Computed values

Q: What does vdW-DF-cx give for Ba2MnB2O6 (space group C2/m) (spins alternating (010) planes)?
A: The magnetic moment per atom is 0.00 μB/atom.

Q: What does GGA-PBEsol give for orthorhombic MgIrRuFeC (space group Pmmm) (remark: not the ground state)?
A: The DOS near E_F (about ±0.2 eV) is 0.805 states/eV per atom, the spin polarisation of the electronic states near the Fermi level is -15.63 %, the VRH shear modulus G is 120.8 GPa, the Young's modulus (Voigt–Reuss–Hill average) is 305.1 GPa, the largest atomic spin magnetic moment is 1.476 Bohr magnetons and the Poisson's ratio (Voigt–Reuss–Hill average) is 0.262.

Task: estimate the HSE result for trigonal V6O (space group P-31m).
Answer: DOS near E_F (about ±0.2 eV) 0.925 states/eV per atom

Task: estimate the r²SCAN result for tetragonal Sr2MgPd4Sb3 (space group P-4m2).
Answer: DOS near E_F (about ±0.2 eV) 0.394 states/eV per atom

Q: What does SevenNet-0 (machine-learned potential) give for orthorhombic La4SiSbS2 (space group Imma)?
A: The B_0 is 65 GPa.

Q: What does GGA-PBEsol give for trigonal HfV3Ga2C2 (space group P3m1)?
A: The average volume per atom is 12.7 Å^3/atom.

Task: estimate the rVV10 result for monoclinic C6Cl4O2 (space group P2_1/c) (biaxially strained by -0.75% in the (001) plane).
Answer: average volume per atom 16.2 Å^3/atom
In the lab, unstrained C6Cl4O2 (P21/c) shows a volume of 17.01 Å³/atom (100 K, diffraction).

Task: estimate the GGA-PBEsol result for tetragonal MgLi2SiSe4 (space group I-42m).
Answer: C13 29.35 GPa, C33 44.80 GPa, C44 15.86 GPa, Poisson's ratio (Voigt–Reuss–Hill average) 0.335, polycrystalline longitudinal sound velocity 4.077 km s⁻¹ and S-wave velocity of the polycrystalline material 2.030 km s⁻¹

Task: estimate the SevenNet-l3i5 (machine-learned potential) result for monoclinic Sc6Zn6SnGe2 (space group C2/m).
Answer: B_0 88 GPa

Task: estimate the LDA result for cubic Xe (space group Im-3m) (under an applied pressure of 3 GPa).
Answer: average volume per atom 40.6 Å^3/atom

Task: estimate the AM05 result for famatinite-type Cu3AsSe4.
Answer: DOS near E_F (about ±0.2 eV) 0.397 states/eV per atom

Task: estimate the SevenNet-0 (machine-learned potential) result for monoclinic Mn6S4SeTe (space group Cm) (uniaxial [001] strain of +0.5%) (remark: not the ground state).
Answer: average volume per atom 24.7 Å^3/atom